{"compound": "La2BaGeF4", "space_group": "No. 166", "method": "r²SCAN+rVV10", "volume [Å³/atom]": 21}
{"compound": "PtCs2", "space_group": "No. 129", "method": "r²SCAN+rVV10", "volume [Å³/atom]": 39}
{"compound": "Al2IrOs", "space_group": "No. 225", "method": "r2SCAN", "volume [Å³/atom]": 13}
{"compound": "AlLiF4", "space_group": "No. 82", "method": "r²SCAN+rVV10", "volume [Å³/atom]": 21}
{"compound": "TiZr2Si", "space_group": "No. 82", "method": "PBE", "volume [Å³/atom]": 19}
{"compound": "Ba4Sb3", "space_group": "No. 220", "method": "r²SCAN+rVV10", "volume [Å³/atom]": 41}
{"compound": "NiAs-type MgTe", "method": "PBE", "volume [Å³/atom]": 27, "lab value": "MgTe (P63mc): volume 33.00 Å³/atom (diffraction)"}
{"compound": "TaHg2RbF8", "space_group": "No. 163", "method": "HSE06", "volume [Å³/atom]": 24}
{"compound": "GeAs2S", "space_group": "Pmmn", "method": "r²SCAN+D4", "volume [Å³/atom]": 23}
{"compound": "BeMgCl4", "space_group": "No. 82", "method": "r²SCAN+rVV10", "volume [Å³/atom]": 23}
{"compound": "VCoGe", "space_group": "F-43m", "method": "r2SCAN", "volume [Å³/atom]": 14}
{"compound": "BiBa2TlS4", "space_group": "No. 12", "method": "r²SCAN+rVV10", "volume [Å³/atom]": 30}
{"compound": "CsSbO2", "space_group": "Pbcm", "method": "r²SCAN+rVV10", "volume [Å³/atom]": 24}
{"compound": "Nd2Sb3Te", "space_group": "P4mm", "method": "r²SCAN+rVV10", "volume [Å³/atom]": 29}
{"compound": "Cd2Pd2Sr", "space_group": "No. 139", "method": "r2SCAN", "volume [Å³/atom]": 23}
{"compound": "Al3Ga2Au", "space_group": "No. 63", "method": "PBEsol", "volume [Å³/atom]": 18}
{"compound": "Al3Ga3Sr4O12Te", "space_group": "No. 218", "method": "r2SCAN", "volume [Å³/atom]": 19}
{"compound": "CsLa3O5", "space_group": "R3m", "method": "r2SCAN", "volume [Å³/atom]": 20}
{"compound": "GaBa", "space_group": "No. 63", "method": "r2SCAN", "volume [Å³/atom]": 35}
{"compound": "Ca2TiGeO6", "space_group": "P21/c", "method": "r2SCAN", "volume [Å³/atom]": 11}
{"compound": "BiCa4Te2I", "space_group": "No. 65", "method": "r²SCAN+rVV10", "volume [Å³/atom]": 33}
{"compound": "AlCoCu2O4", "space_group": "No. 164", "method": "r2SCAN", "volume [Å³/atom]": 10}
{"compound": "Ca2NiN2", "space_group": "I4/mmm", "method": "r²SCAN+rVV10", "volume [Å³/atom]": 15, "lab value": "volume 15.56 Å³/atom (297 K, diffraction)"}
{"compound": "Pb6TlS7", "space_group": "No. 148", "method": "PBEsol", "volume [Å³/atom]": 25}